Simulation summary

SnGeSi₄ (No. 156), +1.5% [11̄00] uniaxial strain, lateral dimensions fixed; HSE; computed band gap 0.71 eV
Ca2Y2CAs2 (P-6m2), +3% shear strain between [0001] and [1-100]; PET-OMat-S (machine-learned potential); energy relative to the unstrained cell 1.886 meV/atom; shear stress 0.775 GPa
BaSrHf₂O₆ (No. 123), (110) plane strained biaxially by -0.8%; RPBE; energy relative to the unstrained cell 1.430 meV/atom; mean in-plane stress, positive in tension -2.468 GPa
chromium(III) vanadate (CrVO₄) (No. 63), at the lattice parameters of CrPO₄; DFT-LDA; largest spin moment on one atom 2.207 μB; vs experiment: unstrained CrVO4 (Cmcm): ordered moment 2.1 μB (powder, for Cr, 4.2 K, low-resolution neutron diffraction)